Ba₃Ce₂NpN₆ [C2/m]; r²SCAN; formation energy: -1.26 eV per atom
Mg₂CuAg [P4/mmm]; r²SCAN; states at the Fermi level per eV per atom of its element (Cu 3d): 0.053; states at the Fermi level per eV per atom of its element (Ag 4d): 0.025
cadmium selenite [P2₁/c]; r²SCAN; electron mass (at 4° from a): 0.67 m_e; electron mass (along b): 1.6 m_e; electron mass (at 4° from the normal to the ab plane): 3.3 m_e
Tl3Mg2SbTe6 [C2/m]; r²SCAN+rVV10; field gradient Vzz (Mg): 0.15 ×10²¹ V/m²; field gradient's asymmetry (Mg): 0.86; quadrupole coupling size (Mg): 0.722 MHz; highest NQR line (Mg): 0.195 MHz; field gradient Vzz (Sb): -1.78 ×10²¹ V/m²; field gradient's asymmetry (Sb): 0.06
Pa₂AsON [P3m1]; r²SCAN; plasma frequency: 0.51 eV; rms Fermi velocity: 1.08 ×10⁵ m/s; resistivity times mean free path: 222 ×10⁻¹⁶ Ω m²; lowest plasma frequency: 0.42 eV; highest plasma frequency: 0.65 eV; resistivity times mean free path along best axis: 142 ×10⁻¹⁶ Ω m²
CsKSiSe₂S [C2/m]; r²SCAN+rVV10; mean Bader basin volume (Cs): 38.8 Å³; mean Bader basin volume (K): 22.9 Å³; mean Bader basin volume (Si): 7.4 Å³; mean Bader basin volume (Se): 44.1 Å³; mean Bader basin volume (S): 34.9 Å³
K₂B₂S₅ [Pnma]; r²SCAN+rVV10; energy above hull: 9 meV/atom; cohesive energy: 4.22 eV/atom; density: 1.96 g/cm³
C₁₄H₁₈Ag₂I₄N₂ [P1̄]; r²SCAN+rVV10; electron mass (at 10° from the normal to the bc plane): 2.0 m_e; electron mass (at 12° from b): 6.3 m_e; electron mass (at 13° from the normal to the ab plane): 15 m_e
Mg₄PtAg [C2/m]; r²SCAN; volume: 18.3 Å³ per atom
KCuGaF6 [Pnma]; r²SCAN+U; energy above hull: 0.0 meV/atom; density: 3.96 g/cm³
Cs2PuBr6 [Fm-3m]; r²SCAN+U; formation energy: -1.90 eV per atom [experiment: formation enthalpy -1697.4 kJ/mol (single crystal, 298.15 K)]
CaLa₂Rh₄As₃ [P4̄m2]; r²SCAN; volume: 19.6 Å³ per atom
Sc4MgZnGa2 [R-3m]; r²SCAN; bulk modulus: 76 GPa
NiPt₅ [P6̄2m]; r²SCAN; formation energy: 0.02 eV per atom
ordered BaSe₀.₂₅S₀.₇₅ [Cmmm]; HSE06; theoretical least direct gap: 2.99 eV; theoretical band gap with spin-orbit coupling: 2.91 eV
VPd2Ag [P4/mmm]; r²SCAN; net magnetic moment: 0.00 μB per atom
Ti₅Nb₂Mo₅ [C2/m]; r²SCAN; plasma frequency: 3.78 eV; rms Fermi velocity: 3.06 ×10⁵ m/s; resistivity times mean free path: 11.7 ×10⁻¹⁶ Ω m²; lowest plasma frequency: 2.90 eV; highest plasma frequency: 4.24 eV; resistivity times mean free path along best axis: 9.93 ×10⁻¹⁶ Ω m²
Ag2Mo2O7 [C2/m]; HSE06; theoretical least direct gap: 3.30 eV; theoretical band gap with spin-orbit coupling: 3.22 eV [experiment: Ag2Mo2O7 (P-1): smallest direct gap 2.71 eV (diffuse reflectance), band gap 2.63 eV (diffuse reflectance)]
Sc₆P₂O [P2₁/c]; r²SCAN; width of hyperbolic range: 0.00 eV; mean interband ε2 from 800 to 2500 nm: 27
La₃Mg₇Al₄ [C2/m]; r²SCAN; mean Bader basin volume (La): 27.0 Å³; mean Bader basin volume (Mg): 11.8 Å³; mean Bader basin volume (Al): 46.3 Å³
CaCoAgGe [P4/nmm]; r²SCAN; net magnetic moment: 0.00 μB per atom
Sc₂Ni₃ [Immm]; r²SCAN; permittivity at 633 nm (ε1): -3.2; permittivity at 633 nm (ε2): 23
Cs₂Cd(SeO₃)₂ [R3̄m]; r²SCAN; mean electron effective mass: 0.70 electron masses
BaPd2GaSn [P4/nmm]; r²SCAN; resistivity times mean free path along worst axis: 44.9 ×10⁻¹⁶ Ω m²
CoIr₄Ga₅ [P4/mmm]; r²SCAN; nearest neighbours (Co–Ga): 2.50 Å; nearest neighbours (Ir–Ga): 2.60 Å
K₅PaTe₅ [C2/m]; r²SCAN+rVV10; band centre from the valence band top (filled shells, Te 5s): -9.48 eV; electrons per atom (filled shells, Te 5p): 4.8; band centre from the valence band top (filled shells, Te 5p): -1.03 eV
ordered Rb₀.₅Na₁.₅S [C2/m]; r²SCAN+rVV10; formation energy: -1.21 eV per atom
sodium indium double tungstate [P2/c]; r²SCAN; mean Bader charge (Na): 0.90 e; mean Bader charge (In): 2.05 e; mean Bader charge (W): 3.10 e; mean Bader charge (O): -1.14 e
La₃ScZn₄ [P4/mmm]; r²SCAN; site moments (Sc): 0.07 μB
Ti₄Nb₄Mo [I4/mmm]; r²SCAN; states at the Fermi level: 1.43 per eV per atom
EuSi₂O₂N₂ [P1]; r²SCAN; shear modulus: 69.0 GPa; Young's modulus: 173 GPa; Poisson ratio: 0.25; density: 4.94 g/cm³; hydrostatic bulk modulus: 115 GPa; universal anisotropy index: 0.75
TlMnTeO6 [P312]; r²SCAN; nearest neighbours (Mn–O): 1.90 Å; nearest neighbours (Te–O): 1.94 Å; nearest neighbours (Tl–O): 2.47 Å